triclinic C6H10N22O4 in P-1, #2
functional: r2SCAN+D3(BJ)
lattice constant a: 6.345 Å
lattice constant c: 8.422 Å
density: 1.815 g/cm³
mean distance to the nearest neighbour: 1.194 Å
shortest distance from C to its first shell of neighbours: 1.302 Å
longest distance from C to its first shell of neighbours: 1.432 Å
measured: a = 6.389, b = 8.242, c = 8.439 Å (single crystal, 173 K, single-crystal X-ray diffraction, on the paper's own axes)

orthorhombic FeK2Se2 in Ibam, #72
functional: DFT-r2SCAN
lattice constant a: 7.064 Å
lattice constant b: 13.23 Å
lattice constant c: 6.199 Å
density: 3.347 g/cm³
mean distance to the nearest neighbour: 2.806 Å

cubic CoRb3H6 in Fm-3m, #225
functional: DFT-r2SCAN
lattice constant a: 8.498 Å
density: 3.478 g/cm³
mean distance to the nearest neighbour: 1.971 Å

NbRh in Cmmm
functional: DFT-r2SCAN
lattice constant a: 6.458 Å
lattice constant b: 6.813 Å
lattice constant c: 2.858 Å
density: 10.34 g/cm³
mean distance to the nearest neighbour: 2.738 Å

monoclinic Au2AgPd4 in C2/c, #15
functional: DFT-r2SCAN
lattice constant a: 4.893 Å
lattice constant b: 19.90 Å
lattice constant c: 4.892 Å
density: 13.75 g/cm³
mean distance to the nearest neighbour: 2.803 Å
β of the conventional cell: 109.9 °

rhombohedral TaLi7O6 in R3, #146
functional: DFT-HSE06
lattice constant a: 5.515 Å
lattice constant c: 14.57 Å
density: 4.226 g/cm³
mean distance to the nearest neighbour: 1.917 Å
shortest distance from Li to its first shell of neighbours: 1.856 Å
longest distance from Li to its first shell of neighbours: 2.065 Å

GeSnO3 in R3m
functional: DFT-HSE06
remark: doubtful: two programs disagree under PBEsol
lattice constant a: 5.705 Å
lattice constant c: 7.253 Å
mean distance from the Sn site to its 6 nearest neighbours: 2.081 Å

tetragonal CrLi2NaO4 in I-42m, #121
functional: DFT-r2SCAN
lattice constant a: 4.950 Å
lattice constant c: 7.323 Å
density: 2.830 g/cm³
mean distance to the nearest neighbour: 1.855 Å
shortest distance from Li to its first shell of neighbours: 1.971 Å
longest distance from Li to its first shell of neighbours: 1.971 Å

monoclinic Rh2CrSe4 in C2/m, #12, ferromagnetic alignment
functional: DFT-PBEsol
lattice constant a: 12.22 Å
lattice constant b: 3.671 Å
lattice constant c: 6.483 Å
density: 7.617 g/cm³
mean distance to the nearest neighbour: 2.469 Å

orthorhombic InB3N3P in Amm2, #38, at a pressure of 4 GPa
functional: DFT-PBEsol
lattice constant a: 2.595 Å
lattice constant b: 8.286 Å
lattice constant c: 9.592 Å
density: 3.547 g/cm³
mean distance to the nearest neighbour: 1.558 Å
shortest distance from In to its first shell of neighbours: 2.193 Å

orthorhombic Cd2PbSTe2 in Imm2, #44, (001) plane strained biaxially by +1.5%
functional: DFT-HSE06
lattice constant a: 4.556 Å
lattice constant b: 4.835 Å
lattice constant c: 19.39 Å
density: 5.593 g/cm³
mean distance to the nearest neighbour: 2.769 Å
shortest distance from Te to its first shell of neighbours: 2.825 Å

tetragonal FeNaP in P4/nmm, #129, at a pressure of 3 GPa
functional: DFT-r2SCAN
lattice constant a: 3.739 Å
lattice constant c: 6.437 Å
density: 4.052 g/cm³
mean distance to the nearest neighbour: 2.423 Å
shortest distance from Na to its first shell of neighbours: 2.887 Å
longest distance from Na to its first shell of neighbours: 3.739 Å